Computed values

r2SCAN predicts that the (111) surface of LuOs2 in Fd-3m (another cut) has a surface energy γ of 2.50 J/m².
r2SCAN with spin-orbit coupling predicts that α-CdP2 has a bandgap computed using r2SCAN with SOC of 1.61 eV. In experiments on CdP2 (phase not stated), the band gap is 2.02 eV.
r2SCAN gives Al2SiCN2 in Cmc21 a G of 148 GPa and a Young modulus of 360 GPa.
r2SCAN predicts that ordered Na1.75Li0.25O in Pm has a ΔE_f of -1.36 eV atom⁻¹.
r2SCAN+U gives Mo7O(P2O7)6 in Amm2 (remark: the magnetic order is undecided) a max. atomic moment of 1.67 μB and a saturation magnetisation μ_0M_s of 0.19 T.
r2SCAN gives LuNi3Sn2 in P-62m an average volume per atom of 16.9 Å3/atom.
HSEsol gives ordered CsTe0.5S1.5 in Cc an average volume per atom of 38.6 Å3/atom.
r2SCAN gives intermetallic CsK4AuSn4 in I-4 a ΔE_f of -0.36 eV atom⁻¹.
r2SCAN gives LaOsSi3 (lanthanum osmium silicide) in I4mm a mass per unit volume of 7.48 g/cm^3, a formation energy with respect to competing phases of 3 meV/atom, a cohesive energy per atom of 5.88 eV atom⁻¹ and a density of states at the Fermi level of 0.37 per eV per atom.
PBE predicts that Heusler LuCu2In has a magnetic moment per atom of 0.00 μ_B/atom.
r2SCAN+rVV10 predicts that Cs2ZnSiS4 in C2 has a mass per unit volume of 3.43 g/cm^3, a formation energy with respect to competing phases of -3 meV/atom and a cohesive energy per atom of 3.81 eV atom⁻¹.
r2SCAN+rVV10 gives BiMnSe2Br in R-3m an average volume per atom of 26.8 Å3/atom.
r2SCAN+U+rVV10 gives PdTiCl6 (palladium titanium chloride) in C2 (without spin polarization) a computed energy band gap of 1.14 eV.
r2SCAN+rVV10 predicts that Li5Tl3Br12 (lithium thallium bromide) in P-1 has a ΔE_f of -1.17 eV atom⁻¹.
r2SCAN predicts that CuAlF5 (copper aluminum fluoride) in Pmma has a ΔE_f of -2.96 eV atom⁻¹.
PBE predicts that KSbSe2 in P2/c has a magnetic moment per atom of 0.00 μ_B/atom.
r2SCAN+U predicts that Ni5Mn7F24 in P312 has a max. atomic moment of 4.25 μB, a saturation magnetisation μ_0M_s of 0.68 T and an energy change from FM to the most stable non-FM ordering of -30.3 meV per magnetic atom.
PBE predicts that MgMn6Ge6 (magnesium manganese germanide) in P6/mmm has a computed energy band gap of 0.00 eV.
r2SCAN predicts that LiMn2FeC in P4/mmm has an average volume per atom of 12.7 Å3/atom.
r2SCAN+rVV10 gives Na6Sb7S13 in R-3 a mass per unit volume of 3.91 g/cm^3, a cohesive energy per atom of 3.26 eV atom⁻¹ and a density of states at the Fermi level of 0.122 per eV per atom.
r2SCAN gives BeGeS3 in P21 a mass per unit volume of 3.06 g/cm^3, a formation energy with respect to competing phases of 50 meV/atom and a cohesive energy per atom of 3.99 eV atom⁻¹.
r2SCAN predicts that L12 Pt3Pb in Pm-3m has a ΔE_f of -0.12 eV atom⁻¹.
r2SCAN predicts that Ru2MoSb in I4/mmm has a mass per unit volume of 11.20 g/cm^3, a formation energy with respect to competing phases of 229 meV/atom, a cohesive energy per atom of 5.10 eV atom⁻¹ and a density of states at the Fermi level of 0.66 per eV per atom.
r2SCAN predicts that Rh2CoSn in I4/mmm has a max. atomic moment of 2.13 μB, a saturation magnetisation μ_0M_s of 0.55 T and an absolute spin polarisation at the Fermi level of 21 %. Measurements on it find a saturation moment per atom of 0.61 μB.
r2SCAN gives intermetallic NaLa2Ir in Fm-3m an average volume per atom of 25.6 Å3/atom.
PBE gives SrRe2P2 (strontium rhenium phosphide) in I4/mmm a magnetic moment per atom of 0.00 μ_B/atom.
r2SCAN gives CsCuThS3 (cesium copper thorium sulfide) in Cmcm a magnetic moment per atom of 0.00 μ_B/atom.
r2SCAN gives Li2TiSiO5 in P4/nmm a magnetic moment per atom of 0.00 μ_B/atom.
r2SCAN gives Ti2V4H13 (titanium vanadium hydride) in Amm2 a magnetic moment per atom of 0.00 μ_B/atom.
PBE predicts that Re2Os5B4 (rhenium osmium boride) in R3m has a ΔE_f of -0.18 eV atom⁻¹.
r2SCAN predicts that Sr2MnFeO6 (strontium manganese iron oxide) in C2/m has a ΔE_f of -2.44 eV atom⁻¹.
r2SCAN predicts that LuOF in P4/nmm has a ΔE_f of -4.01 eV atom⁻¹.